First-principles data

## Cs3SnF5 (cesium tin fluoride) (Ibam)
DFT (r2SCAN) results
net moment: 0.0 μB/atom

## Sr3CaHfO6 (R-3c)
an estimate of Ce³⁺'s light (PBEsol ΔSCF and a learned potential's force constants, scaled to measurement) results
estimated energy of Ce³⁺'s 5d-4f emission: 1.85 eV

## beta-NaFeO2-type magnesium silicon nitride, (100) facet
r2SCAN+rVV10 results
ionization energy: 4.9 eV

## L10 CoPt, (101) facet, slab: large
DFT (r2SCAN) results
adsorption energy of C by r2SCAN: 2.42 eV
adsorption energy of CH3 by r2SCAN: 0.39 eV
adsorption energy of C less that of CH3 by r2SCAN: 2.03 eV

## Mg15Pt16 (P4/mmm), no spin
DFT (r2SCAN) results
calculated band gap: 0.0 eV

## Lu8Hf3Se18 (lutetium hafnium selenide) (Cm)
r2SCAN+D4 results
net moment: 0.0 μB/atom

## ordered BiHf2.5Ti8.5O24 (P2)
hybrid DFT (HSE06) results
net moment: 0.0 μB/atom

## intermetallic Li6Pt2Cu (R-3m)
DFT (r2SCAN) results
bulk modulus: 63 GPa

## Hf2Sn (P63/mmc)
DFT (r2SCAN) results
volume: 21 Å³/atom

## Li10BaLa4Al4SiO20 (I-42m), (001) surface
DFT (r2SCAN) results
surface energy: 0.9 J/m2

## Ti5Nb4Pt6B18 (titanium niobium platinum boride) (R-3m)
DFT (r2SCAN) results
net moment: 0.0 μB/atom

## lutetium pyrosilicate (P41212), (001) facet
DFT (r2SCAN) results
surface energy: 1.3 J/m2

## cadmium chloride (P-3m1)
r2SCAN+rVV10 results
volume: 25 Å³/atom
measured: CdCl2 (R-3m): volume = 24.94 Å³/atom (diffraction)

## Cs2Li2BeAl2As4 (Ibam)
r2SCAN+rVV10 results
net moment: 0.0 μB/atom

## BiSbO3 (P21212)
DFT (r2SCAN) results
energy of formation: -1.3 eV/atom

## spinel zinc gallate (Fd-3m)
hybrid DFT (HSE06) results
volume: 10 Å³/atom